DFT results

According to DFT (LDA), ordered Zn0.5Hg0.5Se0.5Te0.5 [Pmm2] (+3% biaxial strain in the (001) plane) has a volume of 28.1 Å³/atom.
At the DFT-PBE level, Sr2TiCrO6 [P4/mmm] (-2.25% biaxial strain in the (001) plane) shows a net moment of 0.20 μB/atom.
At the DFT-PBE level, NaNbS2 [P63/mmc] (-1.5% biaxial strain in the (10-10) plane) shows a hole mass (harmonic mean over directions) of 0.642 m_e, an energy relative to the unstrained cell of 4.698 meV/atom and a mean in-plane stress, positive in tension of -2.606 GPa.
According to DFT-PBEsol, GeTiO3 [R-3] has a density of 3.997 g/cm³, a mean distance to the nearest neighbour of 1.914 Å, a lattice constant a of 4.979 Å, a lattice constant c of 19.56 Å and a mean distance from the Ge site to its 6 nearest neighbours of 2.689 Å.
According to DFT (LDA), ordered Ge0.5Si0.5O2 [Cmmm] (+1.5% biaxial strain in the (001) plane) (remark: without LO-TO splitting) has a top optical phonon of 865 cm-1.
At the DFT-PBEsol level, NdTaO4 [P2/c] (-1% biaxial strain in the (010) plane) shows a largest spin moment on one atom of 2.809 μB and a mean in-plane stress, positive in tension of -3.123 GPa.
At the DFT-PBE level, cotunnite-type barium hydride shows a density of 4.161 g/cm³, a mean distance to the nearest neighbour of 2.666 Å, a lattice constant a of 6.822 Å, a lattice constant b of 4.157 Å, a lattice constant c of 7.843 Å and a mean distance from the H site to its first shell of neighbours of 2.727 Å. As measured, it has a density of 4.21 g/cm³ (298 K) and a = 6.81, b = 4.168, c = 7.87 Å (powder X-ray diffraction, on the paper's own axes).
According to DFT-PBEsol, Co3Ni3Sn4TeS3 [Cm] (-1.6% uniaxial strain along [010]) has a density of states within about 0.4 eV of the Fermi level of 0.650 states/eV per atom, an energy relative to the unstrained cell of 1.526 meV/atom and a uniaxial stress, positive in tension of -1.991 GPa.
At the DFT-PBE level, ordered RuGe0.25Si0.75 [R3] (+0.75% uniaxial strain along [0001]) shows a lattice constant a of 6.712 Å, a lattice constant c of 8.411 Å, a density of 8.519 g/cm³, a mean distance to the nearest neighbour of 2.412 Å, a shortest distance from Si to its first shell of neighbours of 2.400 Å and a longest distance from Si to its first shell of neighbours of 3.023 Å.
At the DFT-PBEsol level, Ti3Co3Cu2Al4 [C222] shows a lattice constant a of 5.014 Å, a lattice constant b of 8.096 Å, a lattice constant c of 7.784 Å, a density of 5.838 g/cm³ and a mean distance to the nearest neighbour of 2.508 Å.
At the DFT (r2SCAN) level, In4Ga3PAs6 [R3m] (-1% uniaxial strain along [0001]) shows an energy relative to the unstrained cell of 0.989 meV/atom and a uniaxial stress, positive in tension of -1.199 GPa.
At the EDIP (force field) level, 8H-silicon carbide [P63mc] (+1.6% biaxial strain in the (10-10) plane) shows an energy relative to the unstrained cell of 7.940 meV/atom and a mean in-plane stress, positive in tension of 7.511 GPa.
According to DFT (r2SCAN), ZnCd5Te6 [P31m] (+2% biaxial strain in the (0001) plane, other dimensions held) has an energy relative to the unstrained cell of 6.973 meV/atom and a mean in-plane stress, positive in tension of 1.756 GPa.
According to PET-OMAD-S (machine-learned potential), rock-salt lutetium monoselenide has an elastic constant C11 of 154.6 GPa, an elastic constant C12 of 15.69 GPa and an elastic constant C44 of -15.77 GPa.
According to MACE-MPA-0+D3(BJ) (machine-learned potential), Sc2YAlO6 [R3] has a bulk modulus of 164 GPa.
At the DFT-PBE level, fct CoPt (remark: without LO-TO splitting) shows a top optical phonon of 217 cm-1.
At the rev-vdW-DF2 level, WVSe2Te2 [P-6m2] (spins ferromagnetic) shows a lattice constant a of 3.439 Å, a lattice constant c of 13.19 Å, a density of 7.967 g/cm³ and a mean distance to the nearest neighbour of 2.623 Å.
At the r2SCAN+D3(BJ) level, ordered Hf0.25Ti0.75Si [Pmmm] shows a density of states within about 0.2 eV of the Fermi level of 0.502 states/eV per atom.
According to DFT (r2SCAN), RbNaMnO2 [Cccm] has a net moment of 0.00 μB/atom.
According to r2SCAN+D3(BJ), HfSnS4 [P-3m1] (+1.6% uniaxial strain along [11-20]) has a volume of 22.8 Å³/atom.
According to DFT-PBEsol, MnNbSi2 [P21] has a shortest distance from Mn to its first shell of neighbours of 2.286 Å and a longest distance from Mn to its first shell of neighbours of 2.286 Å.
According to MACE-MPA-0+D3(BJ) (machine-learned potential), NaBiZr2O6 [R3] has a volume of 13.9 Å³/atom.
According to DFT-PBEsol, CdZn4O5 [Cm] (-0.8% biaxial strain in the (001) plane) has a lattice constant a of 10.84 Å, a lattice constant b of 3.251 Å, a lattice constant c of 8.104 Å, a density of 6.011 g/cm³, a mean distance to the nearest neighbour of 1.988 Å and a shortest distance from Zn to its first shell of neighbours of 1.953 Å.
According to DFT (LDA), Cs2Mg3N2S [P6/mmm] has a volume of 30.2 Å³/atom.
At the DFT-PBEsol level, rock-salt silver(I) fluoride [Fm-3m] (-0.5% biaxial strain in the (110) plane) shows a volume of 14.5 Å³/atom. Measurements on unstrained AgF (Fm-3m) find a volume of 14.89 Å³/atom (diffraction).
According to DFT (LDA), Co4TiAl3 [Im-3m] (remark: doubtful) has an energy of formation of -0.66 eV/atom.
At the PW91 level, AuGaTe2 [R3m] shows a calculated band gap of 0.00 eV.
At the DFT (r2SCAN) level, LiRhAl2 [Fm-3m] (+2% biaxial strain in the (001) plane) shows a volume of 13.8 Å³/atom. As measured, unstrained LiRhAl2 (Fm-3m) has a volume of 13.35 Å³/atom (diffraction).
At the DFT-PBE level, HfZrNiSi2 [I-4m2] shows a calculated band gap of 0.00 eV.
At the MACE-MPA-0 (machine-learned potential) level, WC-type tantalum carbide shows an elastic constant C44 of 39.76 GPa, a Poisson's ratio (Hill average) of 0.366, a longitudinal speed of sound in a polycrystal of 5.513 km/s, a transverse speed of sound in a polycrystal of 2.536 km/s and an elastic Debye temperature of 375.7 K. In experiments on TaC (Fm-3m), the Poisson's ratio is 0.24 (experiment of Brown et al. 1966). In experiments on TaC (rock salt, Fm-3m), the Debye temperature is 590 K (powder, calorimetric, specific heat).
At the PET-MAD-S 1.6 (machine-learned potential) level, HfTaNb2N4 [P3m1] shows an elastic constant C44 of 175.2 GPa.
At the DFT-PBE level, thallium bismuth selenide [R-3m] shows a volume of 30.8 Å³/atom.